DFT results

## ordered Ba₀.₅Sr₀.₅ZrO₃ (#44), -1% strain applied along the [100] axis
PET-MAD-S 1.6 (machine-learned potential) results
mean atomic volume: 14 A^3/atom

## MoNbS₄ (#59)
rVV10 results
mean atomic volume: 19 A^3/atom

## ordered Na₀.₂₅Li₀.₇₅TaO₃ (#204)
SevenNet-l3i5 (machine-learned potential) results
mean atomic volume: 11 A^3/atom

## ordered Cd₀.₈Hg₀.₂Se₀.₄Te₀.₆ (#160), +1.2% strain applied along the [112̄0] axis
Stillinger-Weber (force field) results
mean atomic volume: 32 A^3/atom

## SiH₄ (#217)
LDA results
mean atomic volume: 11 A^3/atom

## 1T-TiTe₂ (#164), biaxially strained by -2% in the (112̄0) plane
optB88-vdW results
mean atomic volume: 28 A^3/atom
experiment: unstrained TiTe2 (P-3m1): volume 26.76 Å³/atom (diffraction)

## Sr₃SiO (#74), biaxially strained by +1% in the (100) plane
HSE06 results
mean atomic volume: 26 A^3/atom
experiment: unstrained Sr3SiO (Pnma): volume 25.54 Å³/atom (diffraction)

## ScHfBi (#139)
PBEsol results
mean atomic volume: 23 A^3/atom

## Rb₂ZrI₃Br₃ (#166), at a pressure of 1 GPa
PET-OMAD-S (machine-learned potential) results
mean atomic volume: 35 A^3/atom

## CrMn₂I₆ (#12)
rev-vdW-DF2 results
mean atomic volume: 33 A^3/atom

## K₂FeSe₂ (#72)
r²SCAN results
mean atomic volume: 29 A^3/atom

## InSb (#63), biaxially strained by +1% in the (100) plane
LDA results
mean atomic volume: 28 A^3/atom
experiment: unstrained InSb (F-43m): volume 34.12 Å³/atom (diffraction)

## ThSi2-type BaGe2 (I41/amd)
PET-OMAD-S (machine-learned potential) results
mean atomic volume: 27 A^3/atom
experiment: volume 27.93 Å³/atom (diffraction)

## In₆AlSb₇ (#160)
PBEsol results
mean atomic volume: 34 A^3/atom

## SrPdAs₂O₆ (#160)
r²SCAN results
mean atomic volume: 17 A^3/atom

## Hf₂IrSi₂ (#12)
MACE-MPA-0 (machine-learned potential) results
mean atomic volume: 17 A^3/atom

## TiMoGe₂Si₂ (#22)
HSE06 results
mean atomic volume: 14 A^3/atom

## tetragonal AgGaS₂, biaxially strained by +3.6% in the (100) plane
mBEEF results
mean atomic volume: 22 A^3/atom
experiment: unstrained AgGaS2 (I-42d): volume 21.30 Å³/atom (diffraction)

## Pb₃O₄ (#55), -0.5% strain applied along the [100] axis
optB88-vdW results
mean atomic volume: 18 A^3/atom
experiment: unstrained Pb3O4 (P42/mbc): volume 18.20 Å³/atom (293 K, diffraction)

## Pt6Ag2Zn (Fmmm), +2.4% biaxial strain in the (001) plane
HISS results
mean atomic volume: 16 A^3/atom

## C₂₄H₁₆ (#4), at a pressure of 8 GPa
CHGNet 0.3.0+D3(BJ) (machine-learned potential) results
remark: doubtful: it relaxed to a cell whose proportions differ from the given one's by over 8%
mean atomic volume: 7 A^3/atom
experiment: C24H16 (P21) at ambient pressure: volume 9.31 Å³/atom (293 K, diffraction)

## CoRuCu₁₀ (#8), ordered Cm structure
r²SCAN results
remark: doubtful
mean atomic volume: 12 A^3/atom

## LaAg₅Se₄ (#12), biaxially strained by -1.6% in the (100) plane
PBEsol results
mean atomic volume: 23 A^3/atom

## PbV₂O₆ (#162)
CHGNet 0.3.0 (machine-learned potential) results
mean atomic volume: 13 A^3/atom

## In3Te2 (R-3m)
PET-MAD-S 1.6 (machine-learned potential) results
mean atomic volume: 31 A^3/atom

## Np₂Pd₂In (#127)
CHGNet 0.3.0 (machine-learned potential) results
remark: not the ground state; doubtful: it relaxed to a cell whose proportions differ from the given one's by over 8%
mean atomic volume: 23 A^3/atom

## Ir₈Ni (#139), -0.75% strain applied along the [100] axis
PBEsol results
mean atomic volume: 14 A^3/atom

## ordered CuInSe₁.₇₅S₀.₂₅ (#44), -1.2% strain applied along the [010] axis
r²SCAN results
mean atomic volume: 24 A^3/atom

## Y₂SeO₆ (#121), biaxially strained by -1% in the (110) plane
PET-MAD-S 1.6 (machine-learned potential) results
mean atomic volume: 13 A^3/atom

## RbYbSe₂ (#194)
HSE06 results
mean atomic volume: 30 A^3/atom

## C₂H₃AgClN (#11), at a pressure of 4.5 GPa
rev-vdW-DF2 results
mean atomic volume: 11 A^3/atom

## YSc₂ZnN (#123)
HISS results
mean atomic volume: 18 A^3/atom